| Compound | Symmetry | System | Theory | Remark | Result | experiment |
|---|---|---|---|---|---|---|
| Cu2CrS4 | P-42m | - | LDA | - | single-crystal elastic constant C33 42.28 GPa; single-crystal elastic constant C44 6.06 GPa; Poisson's ratio (Hill) 0.299 | - |
| TaPO | P2_1/c | - | PBEsol | - | formation enthalpy -1.5 eV per atom | - |
| B2 ZnCu | - | - | PBEsol | - | average volume per atom 12 Å³ per atom | volume 12.77 Å³/atom (diffraction) |
| CsLaO2 | R-3m | - | PBEsol | - | single-crystal elastic constant C13 34.24 GPa; single-crystal elastic constant C33 110.7 GPa; single-crystal elastic constant C44 20.41 GPa; Poisson's ratio (Hill) 0.296; polycrystalline longitudinal sound velocity 4.388 km s⁻¹; transverse sound velocity vt of the polycrystalline aggregate 2.362 km s⁻¹ | - |
| SrMg2PAs | I4mm | - | HSE06 | - | theoretical direct gap Eg,dir 1.841 eV | - |
| MgPt6Sn | P4/mmm | - | r²SCAN | - | average volume per atom 16 Å³ per atom | - |
| Be2Sn2P3As | C2 | -2.4% biaxial strain in the (001) plane | PBEsol | doubtful | static εr 14 | - |
| CrMo | Fd-3m | lattice fixed to that of VMo | LDA | - | theoretical band gap 0.0 eV | - |
| Ga5AlP4Sb2 | Pmm2 | (001) in-plane biaxial strain of -0.75% | MACE-MPA-0 (machine-learned potential) | without LO-TO splitting | highest-frequency Γ mode without LO–TO splitting 398 cm-1 | - |
| Ga4N3As | P3m1 | - | r²SCAN | - | average volume per atom 14 Å³ per atom | - |
| BaLuO2Cl | P4mm | lattice fixed to that of BaLaO2Cl | PBEsol | - | theoretical direct gap Eg,dir 3.300 eV | - |
| ZrSi2C3 | Pmm2 | - | PET-MAD-S 1.6 (machine-learned potential) | without LO-TO splitting | highest-frequency Γ mode without LO–TO splitting 836 cm-1 | - |
| LaCu2In3 | P6/mmm | - | HSE06 | - | lowest zone-centre optic mode frequency (negative when imaginary) 35.53 cm-1 | - |
| chalcopyrite CdGeAs2 | I-42d | - | SCAN | - | theoretical band gap 0.0 eV | band gap 0.57 eV |
| chalcopyrite ZnSiP2 | I-42d | - | r²SCAN | - | mean phonon thermal conductivity κph at a temperature of 300 K 27.22 W m-1 K-1; in-plane (⊥ c) lattice thermal conductivity at 300 K 25.38 W m-1 K-1; c-axis component of the lattice thermal conductivity tensor at 300 K 30.89 W m-1 K-1; direction-averaged lattice contribution to the thermal conductivity at 300 K with every element isotopically pure 28.21 W m-1 K-1 | - |
| AgPt3Cu2Al2 | Fmmm | - | HSE06 | - | transverse sound velocity vt of the polycrystalline aggregate 2.373 km s⁻¹; Debye temperature from elastic constants 327.7 K | - |
| ZnCdSb4 | Pc | - | r²SCAN | - | formation enthalpy -0.1 eV per atom | - |
| Ga5As4Sb | Imm2 | on the lattice of Al5As4Sb | r²SCAN | - | mean nearest-neighbour (NN) spacing 2.478 angstrom; mean bond length between the Ga site and its 4 nearest neighbours 2.503 angstrom | - |
| 2H-BaNiO3 | P6_3/mmc | +1.5% equibiaxial strain in (10-10), other strain components zero | r²SCAN | - | mean nearest-neighbour (NN) spacing 2.068 angstrom; shortest center-to-vertex distance in the Ba coordination polyhedron 2.833 angstrom; largest Ba–ligand distance in the first coordination shell 3.061 angstrom | - |
| Sc4As3Se | Cmmm | - | r²SCAN | - | average volume per atom 20 Å³ per atom | - |
| Li3Tl | Fm-3m | - | MS1 | - | D(E) averaged from about 0.2 eV below to about 0.2 eV above EF 0.369 states/eV per atom; Fermi velocity averaged over the Fermi surface 8.912 10⁵ m/s | - |
| ZnV2Te4 | C2/m | - | r²SCAN | - | mean bond length between the Zn site and its 6 nearest neighbours 2.864 angstrom | - |
| Al5GaSn | P4/mmm | lattice fixed to that of Mg5GaSn | LDA | - | D(E) averaged from about 0.2 eV below to about 0.2 eV above EF 0.447 states/eV per atom | - |
| Hf3Ti3Mo2Ga4 | C2/m | - | BEEF-vdW | - | average volume per atom 17 Å³ per atom | - |
| HfAgZn | P-6m2 | - | MS0 | - | formation enthalpy -0.2 eV per atom | - |
| MnPt5 | P4/mmm | - | PBEsol | not the ground state; without LO-TO splitting | highest-frequency Γ mode without LO–TO splitting 257 cm-1 | - |
| NaMgP | P4/nmm | - | r²SCAN | - | mean phonon thermal conductivity κph at a temperature of 300 K 2.617 W m-1 K-1; in-plane (⊥ c) lattice thermal conductivity at 300 K 2.988 W m-1 K-1; c-axis component of the lattice thermal conductivity tensor at 300 K 1.875 W m-1 K-1; direction-averaged lattice contribution to the thermal conductivity at 300 K with every element isotopically pure 2.650 W m-1 K-1 | - |
| BaSr2CaSe4 | Cmmm | (010) in-plane biaxial strain of -0.75% | LDA | - | theoretical band gap 1.6 eV | - |
| Sr3Ca5N4F4 | Cm | - | r²SCAN | - | largest normal-mode wavenumber at the simulation cell's Brillouin-zone center 506.8 cm-1; mixing energy relative to Sr2NF and Ca2NF in the Fd-3m structure 22.06 meV/atom | - |
| HfVN2 | P-6 | - | PBEsol | - | D(E) averaged from about 0.4 eV below to about 0.4 eV above EF 0.628 states/eV per atom; VRH shear modulus G 174.7 GPa; E_VRH 435.7 GPa; single-crystal elastic constant C11 508.8 GPa; single-crystal elastic constant C12 195.0 GPa; single-crystal elastic constant C13 108.4 GPa | - |
| RbMgTlF4 | I4mm | - | optB88-vdW | - | directionally averaged hole effective mass (harmonic mean) 1.234 m₀ | - |
| TaNi5 | Cmmm | - | mBEEF | - | D(E) averaged from about 0.2 eV below to about 0.2 eV above EF 0.836 states/eV per atom | - |